Simulation summary

HSE06 gives a neutral Ga vacancy (next to 8 Ga and 4 Mg) in MgZnGa6 (space group P4/mmm) (32-atom cell) a DOS within ~0.4 eV of EF of 0.340 states/eV per atom.
MACE-MPA-0 (machine-learned potential) predicts that selenium at the sulfur position in Y4SnN2S (space group P-6m2) (1/4 substitution) has a substitution energy E_sub of 0.58 eV.
PBEsol gives a Zr4Sb2AsP(11-20) slab (space group P-3m1) (5.7 Å thick layer) a γ_surf of 1.64 J m-2.
vdW-DF2 predicts that an Ir3Si(101) slab (space group I4/mcm) (10.9 Å thick layer) has a theoretical energy gap of 0.00 eV.
r2SCAN+SOC gives a BaLa3(10-10) slab (space group R-3m) (10.8 Å thick layer) a work function φ of 2.62 eV.
r2SCAN+rVV10 gives tin at the gallium position in Ta4ZnGaC2 (space group P-6m2) (1/4 substitution) (remark: doubtful) a substitution energy E_sub of 0.78 eV.
BEEF-vdW predicts that a neutral N interstitial in Ti2In2N (space group R-3m) (35-atom cell, from the pure elements) (remark: doubtful: it includes the strain energy of another functional's geometry) has a formation energy E_f of 0.56 eV.
HSE03 gives a SrRhZn(100) slab (space group P4/nmm) (11.2 Å thick layer) (remark: doubtful) a DOS within ~0.2 eV of EF of 0.436 states/eV per atom.
PET-OMat-S (machine-learned potential) gives a neutral germanium-site vacancy in Fe6GeSi (space group P4/mmm) (32-atom simulation cell, with respect to the elemental phases) a formation energy E_f of 2.12 eV.
r2SCAN predicts that a neutral niobium-site vacancy (site 1 of 2) in a sheet of SnTiNb2S8 (36-atom simulation cell, with respect to the elemental phases) has a formation energy E_f of 3.86 eV.
HSE12s gives a (11-20) film of LaFe2Si (about 8 Å thick (on the ordered crystal's own axes)) a theoretical energy gap of 0.00 eV.
r2SCAN gives In6P5As (space group Pm) a lattice parameter a of 7.273 angstrom, a b of 4.199 angstrom and a c lattice constant of 10.29 angstrom.
PBEsol gives a neutral hafnium-site vacancy in Hf2SnGeO8 (space group C2/m) (36-atom simulation cell, with respect to the elemental phases) a formation energy E_f of 16.80 eV.
r2SCAN gives a neutral iron-site vacancy (next to 9 Fe and 3 Ni) in Fe2CoNi (space group Cm) (36-site supercell) an average outward relaxation of the first-neighbor shell around the defect of -0.042 angstrom and a largest atomic shift in the host crystal of 0.080 angstrom.
HSE12 predicts that SrCa4S5 (space group C2/m) has a theoretical largest Eg near the Fermi energy of 3.848 eV and a theoretical energy gap between occupied and unoccupied states of 3.848 eV.
MVS gives a neutral W vacancy in V3WMo4 (space group P4/mmm) (32-atom cell) a DOS within ~0.4 eV of EF of 0.758 states/eV per atom.
r2SCAN predicts that a neutral vanadium-site vacancy (site 1 of 3) in V3Rh5 (space group Amm2) (32-site supercell) has a DOS within ~0.4 eV of EF of 0.832 states/eV per atom, a degree of spin polarisation around EF of 15.06 %, a net spin magnetisation per cell of 9.867 μB and a maximum local spin moment of 1.392 μB.
SevenNet-0 (machine-learned potential) gives TiW3N4 (space group Imm2) a formation energy per atom of -0.59 eV atom⁻¹.
r2SCAN gives Ge3Si (space group I-42d) a cell volume per atom of 22.0 Å³/atom.
SOGGA predicts that a Pd3InSn2(100) slab (space group Cmcm) (12.2 Å thick layer) has a theoretical energy gap of 0.00 eV.
MACE-MPA-0 (machine-learned potential) predicts that TiN (space group Pm-3m) has a cell volume per atom of 11.7 Å³/atom. As measured, TiN (Fm-3m) has a volume of 9.49 Å³/atom (diffraction).
MACE-MPA-0 (machine-learned potential) predicts that a Ti3GaC(101) slab (space group P4/mbm) (11.8 Å thick layer) has a γ_surf of 2.61 J m-2.
PET-OMAD-S (machine-learned potential) predicts that Ti substituting for Al in Co2AlSi2 (space group P-3m1) (1 in 6) has a substitution energy E_sub of -0.03 eV.
PBEsol predicts that Co3CuAl3 (space group R3m) (remark: doubtful) has a DOS within ~0.4 eV of EF of 0.734 states/eV per atom, a degree of spin polarisation around EF of -28.38 % and a maximum local spin moment of 1.701 μB.
SOGGA gives Zr2NbCN2 (space group P-3m1) (remark: doubtful: it includes the strain energy of another functional's geometry) a formation energy per atom of -1.38 eV atom⁻¹.
HSE06 predicts that a MnAgZn(110) slab (space group P4/nmm) (7.9 Å thick layer) has a theoretical energy gap of 0.00 eV.
r2SCAN predicts that zinc at the tungsten position in WAl5 (space group P6322) (1/8 substitution) (remark: doubtful) has a substitution energy E_sub of 2.36 eV.
r2SCAN predicts that SrAgAlGa5 (space group P4mm) has a formation energy per atom of -0.26 eV atom⁻¹.
r2SCAN gives a Hf6CN5(100) slab (space group C2/m) (6.8 Å thick layer) a DOS within ~0.2 eV of EF of 0.238 states/eV per atom.
PBEsol predicts that nickel at the cadmium position in cubic CdS (space group F-43m) (1/16 substitution) has a substitution energy E_sub of 1.67 eV.
HSE06 gives a neutral cadmium-site vacancy in CdZn3S3Se (space group P3m1) (32-site supercell) (remark: doubtful: the moment doesn't fit the electron count, so bands are partly filled on this k-mesh) a theoretical largest Eg near the Fermi energy of 2.177 eV, a theoretical energy gap between occupied and unoccupied states of 0.000 eV, a net spin magnetisation per cell of 1 μB and a maximum local spin moment of 0.262 μB.
LDA predicts that the (110) surface of HfZr3Au2 (space group P4mm) (4.6 Å film) (remark: doubtful: it includes the strain energy of another functional's geometry) has a γ_surf of 2.09 J m-2.